Crystal	Symmetry	System	experimental value	Method	Remark	Ionization energy [eV]
HfZr2S6	-	sheet	-	DFT (r2SCAN)	-	6.67
cuprite dicopper oxide	-	(111) face, 7.3 Å thick film	ionisation energy = 5.54 eV (cuprite, simple cubic, (111) face, 300 K, photoemission with 6 eV laser light)	DFT (r2SCAN)	-	4.85
AgAlSSe	Cc	(010) face, 8.3 Å thick film	-	PBE0@PBE	-	6.91
HfSSe	P3m1	2D form, 2-layer slab	-	DFT (LDA)	doubtful	6.03
CuPt-ordered Ga₀.₅Al₀.₅As	R3m	(112̄0) face, 6.0 Å thick film	-	HSE06@PBE	-	5.54
Li₃As (trilithium arsenide)	Fm3̄m	(110) face, 15.2 Å thick film	-	DFT (PBE)	-	3.94
Ga₂Al₃P₂As₃	R3m	(112̄0) face, 4.0 Å thick film	-	DFT (PBEsol)	-	5.60
Sn2GeS2Se4	-	neutral Ge-on-Sn antisite (next to 3 S and 3 Se) in a sheet, 27-atom cell	-	hybrid DFT (HSE06)	doubtful	6.25